HfMoN (#156) by PW91 -> calculated band gap 0.00 eV
zinc-blende HgSe (#216) by DFT (PBEsol) -> Poisson's ratio (Voigt–Reuss–Hill average) 0.374, polycrystalline longitudinal elastic wave velocity vl 2.966 km/s, S-wave velocity of the polycrystalline material 1.332 km/s, elastic-constant Debye temperature TD 145.6 K; vs experiment: Poisson's ratio 0.361 (isotropic average of measured elastic constants), Debye temperature 151 K (from elastic constants, 10 MHz pulse-echo elastic constants)